MgZrAu (No. 189) by SevenNet-l3i5 (machine-learned potential) → cell volume per atom 20.3 Å3/atom
SnSO3 (No. 11) by SevenNet-0 (machine-learned potential) → cell volume per atom 16.4 Å3/atom
Ba2Pt2Pd2Sb3 (I-4m2) by OFR2 → cell volume per atom 25.0 Å3/atom
Pt2Te3 (No. 166) by DFT-LDA → cell volume per atom 23.3 Å3/atom [lab value: volume = 23.54 Å³/atom (diffraction)]
LiCu7O4 (No. 12) by r2SCAN meta-GGA → cell volume per atom 12.7 Å3/atom
W4BC (No. 13), -0.75% (100) biaxial strain by CHGNet 0.3.0 (machine-learned potential) → cell volume per atom 13.0 Å3/atom
Sr2Ca2Sb2S (I4/mmm) by r2SCAN meta-GGA → cell volume per atom 33.1 Å3/atom
Sr4Au6AlGa (Fmm2) by r2SCAN meta-GGA → cell volume per atom 25.4 Å3/atom